DFT results

[r2SCAN with spin-orbit coupling] SrCaZnBiAs (Cmc2_1, #36): αR (CBM, r2SCAN) = 2.15 eV Å, proportion of conduction band edge spin polarization along one axis, r2SCAN meta-GGA = 99 %, overall single-axis fraction of the CBM spin texture (r2SCAN) = 97 %, r2SCAN VBM valley splitting = 0.000 meV
[r2SCAN+rVV10] InSb2S4Cl (C2/m, #12): enthalpy of formation = -0.59 eV/atom
[DFT-r2SCAN] Mg2Rh (P4/mmm, #123): ρ = 4.31 g/cc, crystal binding energy relative to isolated atoms = 3.30 eV/atom, density of states at the Fermi level = 0.333 per eV per atom
[DFT-r2SCAN] hexagonal molybdenum ditelluride: electron density-of-states effective mass = 1.76 m_0, electron effective mass in the lightest direction = 0.51 m_0, electron effective mass in the heaviest direction = 0.55 m_0, interband spacing to the next-higher band at the electron band edge = 0.76 eV, m*_DOS,h = 1.77 m_0, smallest principal effective mass of holes = 1.07 m_0
[DFT-r2SCAN] GaSiS (R-3m): enthalpy of formation = -0.49 eV/atom
[DFT-HSE06] Rb2C3O3 (P-62m): calculated band gap = 3.99 eV
[DFT-PBEsol] Pd4CuAl3 (Im-3m): ρ = 8.60 g/cc, density of states at the Fermi level = 0.39 per eV per atom
[r2SCAN+D4, averaged at 300 K] AlSiCN (P3m1, #156): direction-averaged hole mass = 1.06 m_0
[a learned potential, Reuss's bound at 300 K, on a structure that the potential relaxed and DFT didn't] SrOs4As12 (Im-3): Reuss bulk modulus at room temperature from a machine-learning interatomic potential = 139.9 GPa
[DFT-r2SCAN] NaCl-type scandium monocarbide: net magnetic moment μ = 0.00 Bohr magnetons per atom
[r2SCAN+rVV10] pseudo-scheelite cesium perrhenate: mean atomic volume = 19.4 Å³ per atom
[DFT-r2SCAN] CdZn3Ti2O8 (C2): calculated band gap = 2.37 eV
[r2SCAN+rVV10] Lu2IrH2 (I4/mmm, #139): current spin polarization (I_maj − I_min)/(I_maj + I_min) = 0.0 %, r.m.s. velocity on the Fermi surface = 6.51 10⁵ m/s, lowest intraband plasma frequency over all polarization directions = 3.69 eV, ρλ figure of merit = 20.7 10⁻¹⁶ Ω m², best-axis resistivity scaling figure of merit ρ0 × λ = 17.3 10⁻¹⁶ Ω m², ρλ along the worst axis = 23.0 10⁻¹⁶ Ω m²
[r2SCAN, for the best-conducting or the mean polarisation] 1T-niobium diselenide: energy ħω_pl of the lowest plasma resonance (highest-conductivity or mean polarisation) = 20.40 eV
[r2SCAN+rVV10] NHF6 (P3m1): net magnetic moment μ = 0.00 Bohr magnetons per atom
[DFT-r2SCAN] LuHgIn (P6_3mc, #186): net magnetic moment μ = 0.00 Bohr magnetons per atom
[DFT-r2SCAN] Mg3NiPt2Sn3 (P3m1, #156): chroma C* = 15, CIELAB L* = 79, CIE a* = -1, b* = 15, lowest of the three principal plasma energies = 2.97 eV, solar absorptance αs (flat surface) = 38 %
[DFT-r2SCAN] Sc7Zr3Si6 (P-62m): enthalpy of formation = -0.82 eV/atom
[r2SCAN, of the electrons alone, at long wavelengths] InSiTe3 (P-31m, #162): Δn = 0.605, real part of the refractive index = 3.320
[DFT-r2SCAN] Li6Zr4S11 (C2/m, #12): mean atomic volume = 18.7 Å³ per atom
[r2SCAN, of the electrons alone, at long wavelengths] BiGaO3 (R3c, #161): real part of the refractive index = 2.350, Δn = 0.066
[a learned potential, at 300 K with vibrations, on a structure that the potential relaxed and DFT didn't] Pr2MgAu5Cd2 (R-3m, #166): V(300 K) from an ML potential including phonons = 21.51 Å³ per atom
[a learned potential] SrPdSi3 (I4mm), pair: Pd Si: lowest two-atom swap energy from a machine-learned potential (MLIP-relaxed cells, no DFT relaxation) = 0.47 eV, machine-learned potential energy difference, lowest competing ordering minus the given structure, in cells relaxed by that potential and not by DFT (smallest cells, or any size if clearly below that structure) = 64 meV atom⁻¹
[DFT-PBE] VFeP (F-43m, #216): mean atomic volume = 12.7 Å³ per atom
[DFT-r2SCAN] BaPdF4 (I4/mcm, #140): ρ = 5.11 g/cc, energy above the convex hull of competing phases = -10 meV atom⁻¹, crystal binding energy relative to isolated atoms = 4.43 eV/atom; vs measured: density 5.16 g/cm³ (KBrF4 type, X-ray)
[DFT-r2SCAN] NaNbMoB6 (R3m, #160): mean atomic volume = 9.1 Å³ per atom
[G₀W₀@r2SCAN (with r2SCAN's spin-orbit coupling added)] SbTeCl (P3m1): calculated direct bandgap Eg,dir (G0W0 with SOC) = 1.50 eV, calculated G₀W₀+SOC gap difference Eg(direct) − Eg(fundamental) = 0.03 eV
[r2SCAN+rVV10] Hg3O2Cl2 (P2_1/c, #14): ρ = 8.61 g/cc, energy above the convex hull of competing phases = -2 meV atom⁻¹, crystal binding energy relative to isolated atoms = 2.14 eV/atom; vs measured: density 8.53 g/cm³ (black monoclinic)
[DFT-HSE06] SrGa2GeO6 (C2/m, #12): calculated minimum direct energy gap = 5.48 eV, ρ = 5.07 g/cc, energy above the convex hull of competing phases = 58 meV atom⁻¹
[vdW-DF-cx] anti-K2NiF4-type K4OBr2: enthalpy of formation = -1.53 eV/atom
[r2SCAN+rVV10] Nb5B8S2 (P-3m1, #164): mean atomic volume = 11.1 Å³ per atom
[optB86b-vdW] KNH2 (P21/m): enthalpy of formation = -0.41 eV/atom; vs measured: formation enthalpy -129 kJ/mol (298 K)